{"formula": "ZrAl2Ga", "sg": "I4/mmm", "xc": "PET-OMAD-S (machine-learned potential)", "second-order elastic constant C44 [GPa]": 75.98, "Poisson's ratio (Hill)": 0.201, "longitudinal sound speed in the polycrystalline material [km/s]": 6.203, "transverse acoustic velocity vT in polycrystalline form [km/s]": 3.796, "Debye temperature ΘD from the average sound velocity [K]": 483.3}
{"formula": "BaIrSiO6", "sg": "P312, no. 149", "case": "+1% uniaxial strain along [11-20]", "xc": "HSE06 hybrid DFT", "volume [Å^3/atom]": 13.8}
{"formula": "zinc-blende HgTe", "xc": "PET-OMat-S (machine-learned potential)", "volume [Å^3/atom]": 37.1, "lab value": "volume = 33.85 Å³/atom (diffraction)"}
{"formula": "YSc2InN4", "sg": "Pmmm, no. 47", "xc": "PET-OMAD-S (machine-learned potential)", "bulk modulus K [GPa]": 184}